Formula	Space group	System	Theory	Remark	Result	measured
ordered Bi2Te1.5Se1.5	R3m	temperature: 600, bands: hse06	Boltzmann transport at a constant relaxation time (r2SCAN's bands fitted to HSE06's, with spin-orbit coupling)	-	thermopower of the undoped material at 600 K -36 μV/K	-
Rb3MgH5 (rubidium magnesium hydride)	I4/mcm	-	the Bethe-Salpeter equation (on r2SCAN's bands)	-	lowest singlet exciton binding energy from the Bethe–Salpeter equation 0.694 eV; oscillator strength of the first bright exciton along its strongest polarization direction 1.3 per nm³; first bright exciton's total oscillator strength 0.88 per nm³; energy of the first non-dark singlet exciton relative to the lowest singlet 18 meV; first bright exciton energy above S_1 18 meV	-
η-Hf3N2	R-3m	(01-12) surface	r2SCAN	-	work function Φ 3.6 eV	-
ThCo2Ge2 (thorium cobalt germanide)	I4/mmm	-	Meep, on r2SCAN	-	ER of the wire-grid polarizer (WGP) at 365 nm 31.0 dB; transmission of the wire grid at 365 nm 65 %	-
ThMg intermetallic	P4/nmm	-	r2SCAN, for the best-conducting or the mean polarisation	-	ħω_p of the lowest plasmon (most conductive polarisation or polarisation average) 12.15 eV	-
AgTaWO6	R3	-	r2SCAN+rVV10	-	density 8.24 g cm⁻³; decomposition energy ΔE_d (compound minus competing phases) 28 meV atom⁻¹; cohesive energy of the solid 6.39 eV per atom	-
BiSc3Te2	P63/mmc	-	r2SCAN	-	bulk modulus K 65 GPa	-
Ba2La3NdCu2O10	Amm2	-	r2SCAN+rVV10	4f moments left out; the magnetic order is undecided	total magnetic moment per atom 0.1 μB per atom	-
Sr3CdO4	Cmmm	-	HSE06	-	calculated smallest direct band-gap energy E_g,dir 3.73 eV	-
GdZnIn2 intermetallic	C2/m	-	r2SCAN	-	density 8.11 g cm⁻³; decomposition energy ΔE_d (compound minus competing phases) 92 meV atom⁻¹; cohesive energy of the solid 2.97 eV per atom; total density of states (TDOS) at E_F 0.38 per eV per atom	-
gadolinium molybdate	C2/c	-	Boltzmann equation in r2SCAN+U	-	relative contribution of phonon coherences to the lattice thermal conductivity at 300 K (BTE, r2SCAN+U) 39.71 %; average phonon linewidth-to-frequency ratio at 300 K from the Boltzmann transport equation with r2SCAN+U 4.51 %	-
La9Co2Pb3 intermetallic	P-3m1	-	r2SCAN	-	volume 31 A^3/atom	-
potassium tritelluride	Pnma	-	r2SCAN+rVV10	-	bulk modulus K 18 GPa	-
ordered MgTe0.75S0.25	Pmm2	-	DD-r2SCANH with spin-orbit coupling	-	calculated energy band gap 3.3 eV	-
Cd3Mn2Te5 (cadmium manganese telluride)	I-4m2	-	r2SCAN	-	density 5.35 g cm⁻³; decomposition energy ΔE_d (compound minus competing phases) 9 meV atom⁻¹; cohesive energy of the solid 2.68 eV per atom	-
ordered Ta0.5Nb0.5 (211) surface	Pm-3m	-	r2SCAN	-	work function Φ 3.8 eV	-
TiTa2Nb2 intermetallic	R-3m	-	r2SCAN	-	shear modulus 48 GPa; Young's modulus (Y) 131 GPa	-
Mn5O8 (manganese oxide)	C2/m	gap: HSE06, wavelength: 193, thickness: 500	r2SCAN+U with independent particles and HSE06's gap, at long wavelengths	-	static refractive index in the independent-particle approximation 2.47; Δn(ω→0) in the IPA 0.173	-
NbCuSi2 (niobium copper silicide)	P4/nmm	-	r2SCAN	-	bulk modulus K 173 GPa	-
Ag2HgSiTe2Se2 (010) surface	C2	-	r2SCAN	may be polar	surface energy σ 0.3 J m-2	-
chalcopyrite copper aluminum disulfide	-	-	r2SCAN	-	largest eigenvalue of κ_lat (r2SCAN, phonon BTE, T = 300 K) 7.02 W/mK	-
C49-titanium disilicide	-	-	r2SCAN	-	shear modulus 115 GPa; Young's modulus (Y) 270 GPa	TiSi2 (C49, Cmcm): Young's modulus 142 GPa (film, wafer curvature); TiSi2 (Fddd): shear modulus 115 GPa
scheelite-type calcium molybdate	I4_1/a	-	HSE06	-	κ_L along the highest-κ_L direction (BTE, HSE06, 300 K) 3.01 W/mK	-
Ta4GaC2 (tantalum gallium carbide)	Cmcm	-	r2SCAN	-	total magnetic moment per atom 0.0 μB per atom	-
hübnerite (manganese tungstate)	-	-	r2SCAN+U with the gap of HSE06, with independent particles	-	extinction coefficient k of the film at 365 nm 0.11; index of refraction of the film at 365 nm 2.81	-
NaTa3N5 (sodium tantalum nitride)	C2/m	spin-paired calculation	r2SCAN	-	volume 12 A^3/atom	NaTa3N5 (Cmcm): volume 11.69 Å³/atom (diffraction)
NaPb3O6	R3	-	r2SCAN, with independent particles	-	extinction coefficient k of the film at 248 nm 0.92; index of refraction of the film at 248 nm 1.96	-
TiTa4W3 intermetallic	Pmmm	-	r2SCAN	-	shear modulus 82 GPa; Young's modulus (Y) 218 GPa	-
Lu2Mo2C3 (lutetium molybdenum carbide)	C2/m	-	r2SCAN	-	intermediate principal plasma energy normalized to the largest 0.80; α_sol (flat surface) 50 %; light transmittance τ_v of a layer of thickness 10 nm under daylight illumination 29 %; Q_LSP (−ε′/ε″) at 633 nm 0.00; optical reflectance for 633 nm light 46 %; reflectivity difference ΔR between polarisations at λ = 633 nm 10 points	-
LuZn3P3	P63/mmc	-	r2SCAN	-	ΔE_f -0.7 eV per atom	-
ordered Hg0.75Cd0.25Te	P-43m	-	Boltzmann equation in r2SCAN+rVV10	without scattering by electrons	lattice thermal conductivity anisotropy ratio κ_max/κ_min at 300 K (BTE, r2SCAN) 1.00; lowest directional κ_L at 300 K (r2SCAN, phonon BTE) 0.57 W/mK; directionally averaged lattice thermal conductivity κ_L at 300 K from the r2SCAN phonon BTE 0.57 W/mK	-
SrAl2As2O7	R32	-	r2SCAN	-	BTE-calculated LTC along the a axis at 300 K using r2SCAN 4.86 W/mK; κ_ph(300 K) parallel to b from the Peierls–Boltzmann equation at the r²SCAN level 4.86 W/mK; lattice thermal conductivity along the c axis at 300 K (BTE, r2SCAN) 3.43 W/mK; MFP below which phonons contribute 50% of κ_lat at 300 K (r²SCAN, BTE) 21.9 nm; isotropic average of the lattice thermal conductivity tensor at 300 K without isotopic disorder (phonon Boltzmann equation, r2SCAN meta-GGA) 4.38 W/mK; Γ_4ph/Γ_total of heat-carrying phonons at 300 K (r2SCAN, BTE) 11.0 %	-